DFT results

Within r²SCAN+U, AlCrVO7 (P1) is found to have a heat of formation of -2.24 eV per atom.
Within r²SCAN+D4, C2N2S2 (C2/c) is found to have a heat of formation of 0.55 eV per atom.
GdWRu4Si3 (P4/nmm) was studied in r2SCAN meta-GGA, where its mean atomic volume equals 15.4 A^3/atom.
Within DFT (PBE), V2AlB6 (Cmmm) is found to have a volumetric mass density of 4.45 g/cc, a cohesion energy of 6.23 eV per atom and a total DOS at the Fermi energy of 0.36 per eV per atom.
Within r²SCAN+U+rVV10, PbFeBr4 (C2/m) is found to have a maximum local moment m_max of 3.64 μ_B, a net magnetization of 0.00 T and an energy change from FM to the most stable non-FM ordering of -1 meV per magnetic atom.
Sr3PCl3 (Pm-3m) was studied in QSGW with the vertex, where its Eg (QSGW with vertex corrections) equals 3.60 eV and its lowest direct QP bandgap (QSGW incl. vertex correction) equals 3.60 eV.
Ta4V7Os2Ir3 (P1) was studied in r2SCAN meta-GGA, where its heat of formation equals -0.46 eV per atom.
CuSi2O5 (Cmc21) was studied in r²SCAN+rVV10 (remark: the magnetic order is undecided), where its magnetic moment per atom equals 0.12 μB/atom.
BaBi2S4 (R-3m) was studied in HSE06 hybrid DFT, where its calculated direct gap Eg^dir equals 1.67 eV.
Within r²SCAN+D4, HgTe (I41/amd) is found to have a mean atomic volume of 29.6 A^3/atom. In experiments on HgTe (F-43m), the volume is 34.01 Å³/atom (diffraction).
Within r²SCAN+rVV10, hessite (Ag2Te) (spin polarization neglected) is found to have a heat of formation of -0.04 eV per atom. Experimentally, Ag2Te (P21/c) has a formation enthalpy of -36 kJ/mol (298.15 K).
YbOsPtB2 (C2/c) was studied in r2SCAN meta-GGA, where its heat of formation equals -0.63 eV per atom.
Within r2SCAN meta-GGA, Cs2EuAlO4 (I-4) is found to have a mean atomic volume of 20.6 A^3/atom.
LiBH4 (F-43m) was studied in r²SCAN+D4, where its magnetic moment per atom equals 0.00 μB/atom.
Within DFT (PBE), Ce2OsIr3 (P63/mmc) is found to have a shear modulus of 59.3 GPa and an E of 162 GPa.
K2PtAs2 (Cmcm) was studied in optB86b-vdW, where its heat of formation equals -0.37 eV per atom.
Within r2SCAN meta-GGA, Hf4Ta3N8 (R3m) (spin polarization neglected) is found to have a mean atomic volume of 11.7 A^3/atom.
Within r2SCAN meta-GGA, Ti2MoPb (P42/mmc) is found to have a heat of formation of 0.02 eV per atom.
CmTa4C5 (C2/m) was studied in the Hubbard-I limit (on PBEsol, with multiplets scaled as the lanthanides' are), where its valency of the f-element ion within the Hubbard-I approximation equals 3 and its Hubbard-I charge-transfer energy ΔCT (filled bands → f shell) equals 4.6 eV.
TaNbReB (Amm2) was studied in DFT (PBE), where its heat of formation equals -0.56 eV per atom.
Within r²SCAN+rVV10, Ca2Cu2ThSe5 (C2/m) is found to have a volumetric mass density of 5.88 g/cc, a formation energy ΔEcp relative to the most competing phases of 69 meV per atom and a cohesion energy of 4.79 eV per atom.
Within r2SCAN meta-GGA, TiCrAl (Imma) is found to have a mean atomic volume of 15.8 A^3/atom.
Within PBE+U linear response, Monte Carlo, KMnCrTe2 (P42/mmc) (transition: Néel) is found to have a T_N (linear response) of 391 K.
Co3MnO4 (Pmn21) (element: Co) was studied in PBEsol+U+V (U and V by linear response), where its PBEsol+U+V max. site moment equals 4.01 μ_B.
Within r2SCAN meta-GGA, La2Cu11Zn6 (R-3m) is found to have a magnetic moment per atom of 0.00 μB/atom.
Cs2CdI4 (I-42m) was studied in r²SCAN+rVV10, where its calculated derivative of the energy gap with respect to ln V equals 0.22 eV, its pressure coefficient of the energy gap (dE_g/dp) equals -25.8 meV per GPa and its calculated hydrostatic deformation potential of the lowest direct gap (dE_g^dir/dlnV) equals 0.22 eV.
Li4Ni3GaGe2 (R3m) (compare: mixture) was studied in DFT (PBEsol), where its volume calculated with the PBEsol functional equals 12.01 A^3/atom and its formation energy calculated with the PBEsol functional equals -0.394 eV per atom.
Cu3Nb4S8 (P2/m) was studied in r²SCAN+rVV10, where its mean atomic volume equals 16.1 A^3/atom.
Within DD-r²SCANH with spin-orbit coupling, Li2ZnCl4 (I-42m) is found to have a calculated band gap of 8.49 eV.
Ti4As3 (I-43d) was studied in r2SCAN meta-GGA, where its volumetric mass density equals 6.15 g/cc, its formation energy ΔEcp relative to the most competing phases equals 38 meV per atom, its cohesion energy equals 4.90 eV per atom and its total DOS at the Fermi energy equals 0.84 per eV per atom.
Within r2SCAN meta-GGA, MgMnIrO6 (P312) is found to have a heat of formation of -1.64 eV per atom.
Within r²SCAN+rVV10, Cs2ZnSi2P4 (C222) is found to have a heat of formation of -0.35 eV per atom.